First-principles data

Crystal & Space group & Case & Method & Remark & Highest zone-center phonon frequency [cm⁻¹] & experiment \\
\hline
γ-titanium aluminide & P4/mmm, no. 123 & - & GAM & without LO-TO splitting & 349 & - \\
In2Ga2PAs3 & P3m1, no. 156 & +2.4% [0001] uniaxial strain & PET-OMAD-S (machine-learned potential) & without LO-TO splitting & 303 & - \\
HfZrPtSe6 & P3m1, no. 156 & +1% biaxial (0001) strain at constant perpendicular cell length & r²SCAN+rVV10 & without LO-TO splitting & 261 & - \\
Sr2HgO2Cl2 & C2/m, no. 12 & +1% biaxial (001) strain at constant perpendicular cell length & GGA-PBEsol & without LO-TO splitting & 596 & - \\
Mn2CdSi & P4/mmm & - & GGA-PBEsol & without LO-TO splitting & 378 & - \\
NaMg2AlTe4 & I-42m, no. 121 & at 1.5 GPa & GGA-PBEsol & without LO-TO splitting & 331 & - \\
Pd3Cu & Pm-3m, no. 221 & - & GGA-PBEsol & without LO-TO splitting & 238 & - \\
Al3N2P & Imm2, no. 44 & -1.6% equibiaxial strain in (001) & GGA-PBEsol & without LO-TO splitting & 660 & - \\
Mg2Mn5Se2Te5 & R3m, no. 160 & - & SevenNet-0 (machine-learned potential) & not the ground state; without LO-TO splitting & 272 & - \\
cubic antiperovskite Ca3GeO & Pm-3m & +1.5% uniaxial strain along [001] & PET-OMat-S (machine-learned potential) & without LO-TO splitting & 329 & - \\
Ni2PtAl3 & Cmmm, no. 65 & - & r²SCAN & without LO-TO splitting & 365 & - \\
Bi2O2S (bismuth oxysulfide) & Pnnm, no. 58 & - & GGA-PBEsol & doubtful: this method may have relaxed the cell to another structure than the given one; without LO-TO splitting & 518 & - \\
Cd3HgSTe3 & Pm, no. 6 & - & r²SCAN & without LO-TO splitting & 242 & - \\
Rb2BaCd2O4 & C2/m, no. 12 & - & r²SCAN & without LO-TO splitting & 487 & - \\
Ca3Hg2P4 & C2/m & - & HSE & without LO-TO splitting & 425 & - \\
Pt3Cu & I4/mmm & - & GGA-PBEsol & without LO-TO splitting & 207 & - \\
Ga2S3 & C2/m & - & MACE-MPA-0+D3(BJ) (machine-learned potential) & without LO-TO splitting & 387 & Ga2S3 (Cc): highest zone-centre phonon = 411 cm⁻¹ (powder, infrared spectroscopy) \\
Fr2AsOCl4F & I4mm, no. 107 & -0.8% [001] uniaxial strain & r²SCAN & without LO-TO splitting & 854 & - \\
MoCo2 & Cmcm, no. 63 & at 10 GPa & GGA-PBEsol & without LO-TO splitting & 316 & - \\
Sc2RuAl & Fm-3m & - & PET-OMAD-S (machine-learned potential) & without LO-TO splitting & 316 & - \\
Co3In2Ge & Cmmm, no. 65 & - & r²SCAN & without LO-TO splitting & 291 & - \\
Y2LuGaO & P4/mmm & at 15 GPa & r²SCAN & without LO-TO splitting & 554 & - \\
LaRhNiGa2 & I-4m2, no. 119 & - & PET-OMat-S (machine-learned potential) & without LO-TO splitting & 247 & - \\
Ti4CoCu3 & P4mm & - & GGA-PBEsol & without LO-TO splitting & 302 & - \\